{"formula": "Al₄HfMgN₆", "sg": "Cm, #8", "xc": "DFT (r2SCAN)", "remark": "without LO-TO splitting", "top zone-centre optical mode [1/cm]": 765}
{"formula": "AgBi₂S₂Se₃SnTl", "sg": "R3m, #160", "xc": "hybrid DFT (HSE06)", "calculated minimum vertical gap between the valence and conduction bands [eV]": 0.39}
{"formula": "antifluorite dimagnesium germanide", "xc": "G₀W₀@r2SCAN (with r2SCAN's spin-orbit coupling added)", "calculated smallest direct gap from G0W0 with spin-orbit coupling [eV]": 1.86, "calculated offset of the smallest direct gap above the band gap in G0W0 with SOC [eV]": 1.17}
{"formula": "ordered LiZnIn₀.₅Ga₂.₅As₄", "sg": "Pmm2, #25", "xc": "hybrid DFT (HSE06)", "calculated band-gap energy [eV]": 1.0}
{"formula": "Ba3GaN3HF", "sg": "Cc", "xc": "DFT (r2SCAN)", "net spin moment [μ_B/atom]": 0.0}
{"formula": "NOZr₃(112̄3) slab", "sg": "R3̄, #148", "xc": "DFT (r2SCAN)", "vacuum work function [eV]": 3.6}
{"formula": "B₄ErW", "sg": "Pbam, #55", "xc": "DFT (r2SCAN)", "mass density [g/cm³]": 10.47, "formation energy ΔEcp relative to the most competing phases [meV per atom]": -50}
{"formula": "IrKO₂", "sg": "P6₃/mmc, #194", "xc": "DFT (r2SCAN)", "shear modulus μ [GPa]": 78, "Young's modulus E [GPa]": 196}
{"formula": "O₆SnTa₂", "sg": "C2/c, #15", "xc": "hybrid DFT (HSE06)", "calculated minimum vertical gap between the valence and conduction bands [eV]": 3.09, "calculated E_gap with SO coupling [eV]": 3.03}
{"formula": "TeSeO4", "sg": "P42/n", "xc": "HSE06+D3", "net spin moment [μ_B/atom]": 0.0}
{"formula": "sodium pentazolate", "sg": "C2/c, #15", "case": "gap: G0W0", "xc": "the Bethe-Salpeter equation (on r2SCAN's bands)", "Bethe-Salpeter binding energy Eb of the first singlet exciton [eV]": 3.976, "energy of the first bright exciton relative to the lowest singlet exciton [meV]": 995, "energy of the first non-dark singlet exciton relative to the lowest singlet [meV]": 0.000, "total oscillator strength per unit volume of the lowest-energy bright exciton [per nm³]": 0.64, "f_osc (first bright exciton, optimal polarization) [per nm³]": 1.9, "energy of the lowest singlet exciton relative to the lowest triplet [meV]": 872.7}
{"formula": "α-vanadia", "xc": "r2SCAN+U", "V/N [Å3/atom]": 13, "experimental value": "volume = 12.65 Å³/atom (diffraction)"}
{"formula": "Mn₅S₈Sc₂", "sg": "I4̄m2, #119", "xc": "DFT (r2SCAN)", "V/N [Å3/atom]": 23}
{"formula": "bismuth copper selenium oxide", "sg": "P4/nmm, #129", "xc": "hybrid DFT (HSE06)", "bulk modulus calculated with the HSE06 hybrid functional [GPa]": 86, "HSE06 shear modulus G [GPa]": 37, "elastic modulus E at the HSE06 level [GPa]": 97, "experimental value": "bulk modulus = 83 GPa (powder, synchrotron XRD in diamond anvil cell), Young's modulus = 78.8 GPa (polycrystal, 298 K, ultrasonic pulse echo)"}
{"formula": "Ba3Al2ThO8", "sg": "P21", "xc": "hybrid DFT (HSE06)", "calculated band-gap energy [eV]": 5.8}
{"formula": "Na₂S₂Y(0001) slab", "sg": "P3̄m1, #164", "xc": "DFT (r2SCAN)", "surface energy [J/m2]": 0.3}